tetragonal NiSiF6 (P4/mmm) by rev-vdW-DF2 => V/N 15 Å³ per atom
Cd3Hg3Zn2Se8 (Cmm2), +2.4% biaxial strain in the (001) plane by PET-OMat-S (machine-learned potential) => V/N 29 Å³ per atom
rhombohedral Cu6Sb3As (R-3m) by r²SCAN => V/N 20 Å³ per atom
trigonal Al6PAs5 (P3m1) by r²SCAN => V/N 23 Å³ per atom
MnFeCo3Ni3 (P-4m2), -2% biaxial strain in the (001) plane by MEAM (force field) => V/N 11 Å³ per atom
Fe (Fm-3m) by r²SCAN (remark: doubtful) => V/N 10 Å³ per atom; vs experiment: volume 11.58 Å³/atom (diffraction)
monoclinic RuNiGe2 (P2_1), at 8 GPa by MACE-MPA-0 (machine-learned potential) => V/N 13 Å³ per atom
monoclinic MgCdZnO3 (Cm), +3% uniaxial strain along [001] by DFT-LDA => V/N 13 Å³ per atom
cinnabar-type HgO (P3121) by PBE+D4 => V/N 17 Å³ per atom; vs experiment: HgO (Imm2): volume 16.13 Å³/atom (diffraction)
Bi4Se3Te3 (Pm), +1.5% biaxial strain in the (001) plane by SevenNet-0+D3(BJ) (machine-learned potential) => V/N 30 Å³ per atom
monoclinic TaNbAsP (Cm), -0.75% uniaxial strain along [010] by GGA-PBEsol => V/N 16 Å³ per atom
orthorhombic TiSi2O6 (C222), at 2 GPa by GGA-PBE => V/N 16 Å³ per atom
trigonal VSnS4 (P3m1), no spin by PBE+D3(BJ) => V/N 20 Å³ per atom
rhombohedral VMn2AlO6 (R3) by GGA-PBE (remark: not the ground state) => V/N 10 Å³ per atom
rhombohedral TiMn2B6 (R-3m) by GGA-PBE => V/N 8 Å³ per atom
orthorhombic Li2CoSnS4 (Fmm2) by MACE-MPA-0 (machine-learned potential) => V/N 21 Å³ per atom; vs experiment: Li2CoSnS4 (Pc): volume 21.15 Å³/atom (296 K, diffraction)
BaSrZr2Se6 (P-6m2) by PBE+rVV10L => V/N 28 Å³ per atom
tetragonal HfNbRu2Mo4 (P4/mmm) by SevenNet-0 (machine-learned potential) => V/N 16 Å³ per atom
hexagonal SrIn2As2 (P6_3/mmc), -1.2% uniaxial strain along [11-20] by r²SCAN => V/N 28 Å³ per atom
monoclinic W2SSe3 (C2/m), +2% biaxial strain in the (100) plane by MACE-MPA-0+D3(BJ) (machine-learned potential) => V/N 21 Å³ per atom
monoclinic BiTaBr8 (P2/m) by PBE+D3(BJ) => V/N 32 Å³ per atom
alpha-CsPbBr3 by PET-MAD-S 1.6 (machine-learned potential) => V/N 42 Å³ per atom; vs experiment: volume 40.45 Å³/atom (diffraction)
rhombohedral Ti3NO3 (R-3m) by MACE-MPA-0 (machine-learned potential) => V/N 11 Å³ per atom
In5Sn7 (I4mm) by PET-MAD-S 1.6 (machine-learned potential) => V/N 29 Å³ per atom